Computed values

- rutile-type silicon dioxide, -3% uniaxial deformation along [100]: HSE06@PBE calculated direct band gap 7.736 eV [expt.: unstrained SiO2 (P42/mnm): optical gap 8.75 eV (single crystal, 290 K, optical absorption threshold)]
- HfTiS4 in P-3m1: LDA calculated direct band gap 0.384 eV
- tetragonal CaMgS₂ in P4/mmm, at the lattice parameters of SrMgS₂: HSE06 calculated direct band gap 2.696 eV
- InAlO3 in R3: HSE06@PBE calculated direct band gap 4.200 eV
- orthorhombic SiTeO₄ in Cmmm: PBE calculated direct band gap 0.862 eV
- trigonal SnSi₅C₆ in P3m1: HSE06@PBE calculated direct band gap 3.538 eV
- monoclinic W₂Mo₂S₇Se in Pm: PBE+D3(BJ) calculated direct band gap 1.349 eV
- monoclinic ordered In₀.₇₅Al₀.₂₅N in Pm, -0.75% uniaxial deformation along [010]: PBEsol calculated direct band gap 0.321 eV
- monoclinic TiPtS₄ in P2/m, at the lattice parameters of HfPtS₄: GW (G0W0 from PBE) calculated direct band gap 1.425 eV
- MgSnP2 in I-42d: LDA calculated direct band gap 0.985 eV
- antarcticite (CaH₁₂O₆Cl₂): PBEsol calculated direct band gap 5.062 eV
- cassiterite (stannic oxide): PBE0@PBE calculated direct band gap 3.701 eV [expt.: band gap 3.6 eV (tetragonal)]
- trigonal MgZnSSe in P3m1, -0.8% uniaxial deformation along [0001]: PBEsol0 calculated direct band gap 3.694 eV
- tetragonal LaOBiSe₂ in P4/nmm: HSE03 calculated direct band gap 1.083 eV
- NaLaZr2O6 in I-42m, +2% biaxial strain in the (001) plane: PBE0@PBE calculated direct band gap 6.248 eV
- monoclinic ordered Si₀.₃₇₅Ge₀.₆₂₅ in Cm: RPBE calculated direct band gap 0.273 eV
- alpha-Al2O3 in R-3c: PBE0 calculated direct band gap 8.727 eV [expt.: band gap 8.7 eV (α, single crystal)]
- anatase titania in I4₁/amd: PBE0 calculated direct band gap 4.654 eV [expt.: smallest direct gap 3.98 eV (anatase, experiment quoted from earlier work)]
- trigonal ordered Sc₀.₅Al₀.₅N in P3m1: r2SCAN calculated direct band gap 3.559 eV
- alpha-BiBO, +0.75% biaxial strain parallel to (100): HSE06 calculated direct band gap 5.577 eV
- Ag2CO3 in P21/m: HSE06@PBE calculated direct band gap 2.584 eV
- BaCl2 in P-62m: PBE calculated direct band gap 4.592 eV
- monoclinic Zn₂SO₄ in P2/c, +1.5% biaxial strain parallel to (001): LDA calculated direct band gap 3.098 eV
- monoclinic ordered Ge₀.₇₅Si₀.₂₅O₂ in P2, +1% biaxial strain parallel to (001): PBE0@PBE calculated direct band gap 5.102 eV